DFT results

* LaPa3O9 (space group P3m1): r2SCAN, of the electrons alone, at long wavelengths refractive index 2.318, birefringence 0.012
* K2ZrAs2O6 (space group R-3m): HSE06 (remark: without LO-TO splitting) highest zone-center phonon frequency 784 cm-1
* BaScBr5 (space group C2/c): DD-r2SCANH with spin-orbit coupling excess of the least direct gap over the band gap by DD-r2SCANH 0.00 eV
* CsF3 (space group Cmcm): HSE06 calculated band gap 4.2 eV
* Hg5As2I4 (space group I-4), carriers: electrons: PBEsol, with HSE06's band energies acoustic phonons' share of the electrons' resistance, to the nearest 5% 5 %, electrons' density-of-states mass on HSE06's bands 0.14 mₑ
* Rb2SiH6 (space group Fm-3m): r2SCAN+rVV10 change of the mean refractive index with pressure 21.55 10⁻³ per GPa, largest stress-optic coefficient 7.32 per TPa, largest acousto-optic figure of merit for longitudinal sound 8.10 10⁻¹⁵ s³/kg, largest Brillouin figure n⁷p²/ρv 176.1 10⁻⁹ m² s/kg
* O3-NaScO2: HSE06 calculated least direct gap 6.54 eV
* Nd2TiO2S3 (space group C2/m): r²SCAN (remark: 4f moments left out) net magnetic moment 0.0 μB/atom
* MoBeB (space group P-6m2): isotropic Eliashberg theory in PBEsol superconducting temperature by isotropic Eliashberg theory 0.0 K
* K3Sm(BO3)2 (space group Pnma): r2SCAN, quasi-harmonic to first order mean linear thermal expansion at 300 K by r2SCAN 16.3 10⁻⁶/K, mean Grüneisen parameter at 300 K by r2SCAN 1.40, thermal pressure coefficient at 300 K by r2SCAN 2.81 MPa/K, thermal expansion along a at 300 K by r2SCAN 24.7 10⁻⁶/K, thermal expansion along b at 300 K by r2SCAN -5.7 10⁻⁶/K, thermal expansion along c at 300 K by r2SCAN 30.0 10⁻⁶/K
* Cs2Cd3As3 (space group P4/nmm): r²SCAN density 5.61 g/cm³, cohesive energy 2.08 eV/atom, states at Fermi level 0.416 per eV per atom
* brucite-type Zn(OH)2: r2SCAN+rVV10 formation energy -1.3 eV/atom; vs measured: Zn(OH)2 (phase not stated): formation enthalpy -642.2 kJ/mol (precipitate)
* Sr2Nb2O7 (space group Ima2): a learned potential, harmonic, on a structure that the potential relaxed and DFT didn't lowest optical phonon at Γ (negative if imaginary) by a learned potential 55 cm⁻¹, highest phonon at Γ without the LO shift by a learned potential 889 cm⁻¹, lowest phonon among the waves that double the cell (negative if imaginary) by a learned potential 52 cm⁻¹, most imaginary phonon (negative, or 0 if there is none) by a learned potential 0 cm⁻¹, top of the phonon spectrum by a learned potential 918 cm⁻¹, mean phonon frequency by a learned potential 337 cm⁻¹; vs measured: Sr2Nb2O7 (Cmc21): highest zone-centre phonon 864.9 cm⁻¹ (300 K, Raman scattering)
* LiAgF4 (space group I4/mcm): r²SCAN formation energy -1.9 eV/atom
* Tl4Al3Ge3O12Cl (space group P-43n): r²SCAN formation energy -2.0 eV/atom
* V7Pt (space group I4/mmm): r2SCAN, from the Fermi surface mean plasma frequency 4.63 eV
* rock-salt CdTe (space group Fm-3m): anisotropic Eliashberg theory in PBEsol superconducting temperature by anisotropic Eliashberg theory 6.1 K
* Dy2Ti2O7 (space group Fd-3m): r²SCAN (remark: 4f moments left out) net magnetic moment 0.0 μB/atom
* RaZrO3 (space group Pm-3m), temperature: 300: Boltzmann equation in r2SCAN mean lattice thermal conductivity in r2SCAN at 300 K 9.01 W/(m K)
* Pd2PbBi2 (space group I4/mmm): r²SCAN volume 23 Å³/atom
* Zr6CoSb2 (space group P-62m): GGA-PBEsol resistivity at 300 K of a square wire 8 nm wide 28.8 μΩ cm
* Mg2VN3 (space group Pna21): r²SCAN formation energy -1.2 eV/atom
* Tl2PbHfSe4 (space group C2/c): r2SCAN+rVV10 hole mass in the heaviest direction 0.51 mₑ, holes' distance to the next band at their edge 1.04 eV, electrons' least distance to the next band, among the states near their edge 0.69 eV, holes' least distance to the next band, among the states near their edge 0.81 eV, distance from the electrons' edge to the other spin's 0.00 eV, distance from the holes' edge to the other spin's 0.00 eV
* NaAuTe (space group Pnma): r²SCAN formation energy -0.6 eV/atom
* Ba2BiMgO6 (space group Fm-3m): r²SCAN width of the clear window above the lowest plasmon 1.85 eV, width of the hyperbolic range of photon energy 0.00 eV, chroma C* 9, lightness L* 35, redness a* -6, yellowness b* -7
* Hg3Te2I2 (space group C2), spin-paired calculation: r2SCAN+rVV10 density 7.42 g/cm³, cohesive energy 1.74 eV/atom; vs measured: Hg3Te2I2 (monoclinic, C2/c): density 7.508 g/cm³ (calculated from X-ray cell)
* TiAs (space group P63/mmc): r²SCAN phonon-limited resistivity at 300 K 37 μΩ cm
* PtCu4Al2 (space group I4/mmm): r2SCAN, from the optical spectrum plasma energy of the free electrons 7.18 eV
* Sr2MgIrO6 (space group Fm-3m): r²SCAN formation energy -2.3 eV/atom
* β-Ag2Te: HSE06 calculated band gap 0.0 eV; vs measured: band gap 0.06 eV
* Y2O3 (space group R-3c): evGW0 calculated band gap 6.8 eV; vs measured: Y2O3 (bixbyite, Ia-3): band gap 5.5 eV
* CsY3Zn4Te2 (space group P63/mmc): r²SCAN formation energy -0.9 eV/atom